Computed values

HSE06+D3 gives LaNbF₇ (space group No. 4) a calculated energy band gap of 2.4 eV.

r²SCANh gives Mo₂O₃ (space group No. 167) a calculated energy band gap of 0.2 eV.

r²SCAN+rVV10 gives Ti₂Nb₇WSe₁₄S₂ (space group No. 187) a calculated energy band gap of 0.0 eV.

r²SCAN+U predicts that CuFe(BO₃)₂ (space group No. 148) has a calculated energy band gap of 0.9 eV.

r²SCAN+rVV10 predicts that Cu₅AlO₃S (space group No. 164) has a calculated energy band gap of 0.2 eV.

hybrid DFT (HSE06) gives V₂O₅ (space group No. 8) a calculated energy band gap of 1.2 eV. When V2O5 (Pmmn) is measured, the optical gap is 2.31 eV (powder, diffuse reflectance).

DFT (r2SCAN) gives ScTa₃N₆ (space group No. 73) a calculated energy band gap of 1.5 eV.

hybrid DFT (HSE06) predicts that Ga₆AlAs₇ (space group No. 119) has a calculated energy band gap of 1.5 eV.

DFT (r2SCAN) predicts that LaMnGa (space group No. 129) has a calculated energy band gap of 0.0 eV.

hybrid DFT (HSE06) predicts that Rb₂TiSe₂S (space group No. 2) has a calculated energy band gap of 2.2 eV.

r²SCAN+U predicts that Mn2WO5 (space group P21/c) has a calculated energy band gap of 2.6 eV.

DD-RSH-CAM with spin-orbit coupling predicts that wolframite-type InVO4 (space group P2/c) has a calculated energy band gap of 3.9 eV.